{"compound": "ordered HfGe0.5Si1.5(100) surface", "space_group": "C2, no. 5", "system": "6.6 Å film", "method": "r2SCAN", "electronic DOS in a window of about ±0.2 eV centered on the Fermi energy [states/eV per atom]": 0.473}
{"compound": "Tl2WCl6", "space_group": "Fm-3m, no. 225", "method": "PBE", "cell volume per atom [Å³ per atom]": 28.4}
{"compound": "ordered In0.8Ga0.2Sb(11-20) surface", "space_group": "R3m, no. 160", "system": "4.6 Å film", "method": "PET-OMAD-S (machine-learned potential)", "surface energy γ [J/m²]": 0.38}
{"compound": "Li3Ga2(0001) surface", "space_group": "R-3m, no. 166", "system": "13.8 Å film", "method": "r2SCAN+D3(BJ)", "electron work function [eV]": 4.42}
{"compound": "ordered In0.6Al0.4As", "space_group": "R3m, no. 160", "system": "neutral V(Al) center (site 2 of 2), 40-atom cell", "method": "r2SCAN", "average outward displacement of the defect's nearest neighbors [Å]": -0.552, "maximum host-atom displacement [Å]": 2.185}
{"compound": "In6TeSe2S3", "space_group": "Cm, no. 8", "method": "HSE06", "calculated minimum direct band gap [eV]": 1.141}
{"compound": "ordered GaTe0.75Se0.25", "space_group": "P3m1, no. 156", "system": "P(Te) center (site 2 of 3), 1 in 12", "method": "vdW-DF-cx", "remark": "doubtful: it includes the strain energy of another functional's geometry", "substitutional energy [eV]": 0.72}
{"compound": "AuCuSnBi", "space_group": "P3m1, no. 156", "method": "PET-OMAD-S (machine-learned potential)", "ΔEf [eV atom⁻¹]": -0.06}
{"compound": "ordered Ge1.5Si1.5N4", "space_group": "R3, no. 146", "system": "In(Ge) center, 1 in 6", "method": "PBE", "remark": "doubtful", "M_tot per cell [Bohr magnetons]": 0.995, "largest on-site spin moment [Bohr magnetons]": 0.161}
{"compound": "ordered Sc0.4In0.4Al0.2N", "space_group": "Imm2, no. 44", "method": "PET-MAD-S 1.6 (machine-learned potential)", "lowest zone-center optical phonon frequency (negative if imaginary) [cm^-1]": -190.0}
{"compound": "InAlO3", "space_group": "R32", "method": "SevenNet-l3i5+D3(BJ) (machine-learned potential)", "cell volume per atom [Å³ per atom]": 10.7}
{"compound": "Ti2NbMoN4", "space_group": "P3m1, no. 156", "system": "neutral Nb(Ti) center (site 1 of 2), 32-atom cell", "method": "PBEsol", "electronic DOS in a window of about ±0.4 eV centered on the Fermi energy [states/eV per atom]": 0.500}
{"compound": "BeZnSe2(11-20) surface", "space_group": "P3m1, no. 156", "system": "7.7 Å film", "method": "HSE06@PBE", "electron affinity (EA) [eV]": 2.95}
{"compound": "AlPb5S2Se2Te2", "space_group": "Cm", "system": "far pair", "method": "PBEsol", "remark": "doubtful", "pair interaction energy (negative = attractive) [eV]": 0.341}
{"compound": "monoclinic bismuth antimonate", "space_group": "C2/c, no. 15", "system": "Pb(Bi) center, 25% Pb", "method": "HSE06@PBE", "calculated largest gap near EF [eV]": 2.347, "calculated electronic gap between occupied and empty levels [eV]": 0.799, "M_tot per cell [Bohr magnetons]": 0.999, "largest on-site spin moment [Bohr magnetons]": 0.193}
{"compound": "anti-CdCl2-type Cs2O", "space_group": "R-3m", "system": "(11-20) surface, 8.2 Å film", "method": "PET-MAD-S 1.6+D3(BJ) (machine-learned potential)", "surface energy γ [J/m²]": 0.32}
{"compound": "HfZrGe2O8", "space_group": "I-4", "system": "Nb substituting for Ge (site 1 of 2), 1 in 4", "method": "HSE06@PBE", "calculated largest gap near EF [eV]": 3.882, "calculated electronic gap between occupied and empty levels [eV]": 1.318, "M_tot per cell [Bohr magnetons]": 1, "largest on-site spin moment [Bohr magnetons]": 0.650}
{"compound": "Si4Ge3C", "space_group": "P-43m, no. 215", "method": "PBEsol", "remark": "doubtful: it includes the strain energy of another functional's geometry", "ΔH_mix relative to SiGe (F-43m) and SiC (F-43m) [meV atom⁻¹]": 258.9}
{"compound": "Hf5ZrN6(100) surface", "space_group": "C2/m, no. 12", "system": "4.8 Å film", "method": "r2SCAN", "electronic DOS in a window of about ±0.2 eV centered on the Fermi energy [states/eV per atom]": 0.644}
{"compound": "zinc-blende InAs", "space_group": "F-43m", "system": "neutral As vacancy, 32-atom cell, As-rich", "method": "PBEsol", "energy of formation [eV]": 2.61}
{"compound": "beta-molybdenum ditelluride", "system": "sheet, 2 layers", "measured": "MoTe2 (1T' (monoclinic), P21/m): work function 4.5 eV (film, UPS)", "method": "LDA", "electron work function [eV]": 4.68}
{"compound": "Fe7Pd", "space_group": "Im-3m, no. 229", "method": "PBE", "cell length a [Å]": 5.822, "D_calc [g/cc]": 8.371, "average nearest-neighbor distance [Å]": 2.521, "mean Pd–neighbor distance (8 nearest neighbors) [Å]": 2.521}
{"compound": "HfZrO4", "space_group": "P21/m", "system": "(010) surface, 3.6 Å film", "method": "PBEsol", "electron affinity (EA) [eV]": 2.44}
{"compound": "ordered Ta0.5Nb0.5Te4", "space_group": "P422, no. 89", "method": "PBEsol+SOC", "calculated Eg [eV]": 0.00}